At the HSE06+D3 level, 4H-SnS2 in P63mc (+2.25% shear strain between [1-100] and [11-20]) shows a calculated band gap of 2.2 eV. When unstrained SnS2 (4-layer polytype, P63mc) is measured, the band gap is 2.22 eV (optical absorption). According to DFT-HSE06, HfTiO4 in I41md (+3.6% uniaxial strain along [001], other dimensions held) has a calculated band gap of 3.9 eV. In experiments on HfTiO4 (orthorhombic, Pbcn), the optical gap is 3.42 eV (film, as deposited, indirect allowed transition, XPS Hf:Ti 0.48:0.52, optical absorption). According to HSE03+SOC, ordered SrLuCuSe1.5S1.5 in Cm, #8 (+3% uniaxial strain along [010]) has a calculated band gap of 1.9 eV. At the r2SCAN+D3(BJ)-ATM level, ordered K0.5Na0.5SbO2 in C2, #5 shows a calculated band gap of 2.4 eV. According to PBEsol+D3(BJ), Cd2Hg3STe4 in Cm (-2.4% uniaxial strain along [010], other dimensions held) has a calculated band gap of 0.0 eV. According to DFT-HSE06, ThO2 in Fm-3m, #225 has a calculated band gap of 6.2 eV. In the lab, it shows a band gap of 5.4 eV (fluorite (cubic), single crystal, spectroscopic ellipsometry). According to HISS, ordered Hf0.25Zr0.25Ti0.5S2 in P3m1, #156 (-1% uniaxial strain along [11-20]) has a calculated band gap of 1.4 eV. According to B3LYP, stannite-type CuMn2InSe4 in I-42m, #121 (-2.25% biaxial strain in the (001) plane) has a calculated band gap of 2.1 eV. At the DFT-HSE06 level, W2CuNi in P4/mmm, #123 shows a calculated band gap of 0.0 eV. According to DFT-HSE06, W2Nb in Cmmm, #65 (on the lattice of W2Mo) has a calculated band gap of 0.0 eV. According to HISS+SOC, ordered AlAs0.8Sb0.2 in R3m, #160 (on the lattice of Ga5As4Sb) has a calculated band gap of 1.1 eV. According to DFT-HSE06, GaAl2N3 in P4/nmm has a calculated band gap of 3.8 eV. In the lab, GaAl2N3 (alloy, P63mc) shows a band gap of 4.87 eV (film, optical transmittance and reflectance). At the DFT-HSE06 level, Ba4C3F in Pm-3m (on the lattice of Ba4O3F) shows a calculated band gap of 0.0 eV. At the GW (G0W0 from r2SCAN) level, GaAlSe3 in Cc shows a calculated band gap of 2.8 eV. At the DD-r2SCANH+SOC level, CaThBr6 in C2/m, #12 shows a calculated band gap of 6.2 eV. At the DFT-PBEsol level, Mo5Ru3 in Cmmm, #65 (on the lattice of Ta5Ru3) shows a calculated band gap of 0.0 eV. According to rVV10, Ge2BiSbSe6 in R3, #146 has a calculated band gap of 0.0 eV. At the DFT-HSE06 level, ordered BeTe0.75Se0.25 in Amm2, #38 (+1% biaxial strain in the (010) plane) shows a calculated band gap of 2.5 eV. At the DFT-PBEsol level, Nb2Mo3 in R-3m (at 4 GPa) shows a calculated band gap of 0.0 eV. At the HISS level, ZnPbP2 in I-42d, #122 (+1% biaxial strain in the (001) plane) shows a calculated band gap of 0.9 eV. According to DFT-HSE06, r-BN in R3m, #160 (+0.75% biaxial strain in the (0001) plane) has a calculated band gap of 5.3 eV. As measured, unstrained BN (3-layer polytype, R3m) has an optical gap of 5.95 eV (8 K, micro-photoluminescence). At the DFT (LDA) level, Ca2MgNSb in P4/mmm shows a calculated band gap of 0.0 eV. According to DFT-HSE06, CuAgHgGeSe3Te in P1 (remark: doubtful) has a calculated band gap of 0.4 eV. According to DFT-HSE06, Ti4N in Pm-3m (on the lattice of Zr4N) has a calculated band gap of 0.0 eV.